DFT results

tetragonal PdRb3H5 (P4/mbm) by HSE06 hybrid DFT → calculated E_g^dir 3.81 eV
Li2Mg2Mn3As4 (I-42m) by HSE06 hybrid DFT → calculated E_g^dir 1.77 eV
alpha-GeSe (Pnma) by DFT (PBE) → calculated E_g^dir 0.99 eV [experimental value: smallest direct gap = 1.15 eV (single crystal, room-temperature absorption)]
SbOF (Cc) by DFT (PBE) → calculated E_g^dir 3.40 eV
Li2ZnO2 (P42/nmc) by r2SCANh → calculated E_g^dir 4.05 eV, density ρ 3.88 g cm⁻³, decomposition energy (negative if stable) 44 meV atom⁻¹
cubic NaKRbSb (F-43m) by HSE06 hybrid DFT → calculated E_g^dir 1.44 eV
tetragonal PdRb2I5 (P4/mmm) by HSE06 hybrid DFT → calculated E_g^dir 0.50 eV
cubic NbBa2TlO6 (Fm-3m) by r2SCANh → calculated E_g^dir 3.87 eV, density ρ 7.47 g cm⁻³, decomposition energy (negative if stable) -31 meV atom⁻¹
Mn3O4 (Pbam) by r2SCAN meta-GGA → calculated E_g^dir 0.16 eV
half-Heusler LiCdAs (F-43m) by HSE06 hybrid DFT → calculated E_g^dir 0.69 eV
tetragonal AlAcF6 (P4/nmm) by HSE06 hybrid DFT → calculated E_g^dir 7.52 eV
trigonal Li2GeC2N4 (P-3m1) by HSE06 hybrid DFT → calculated E_g^dir 3.51 eV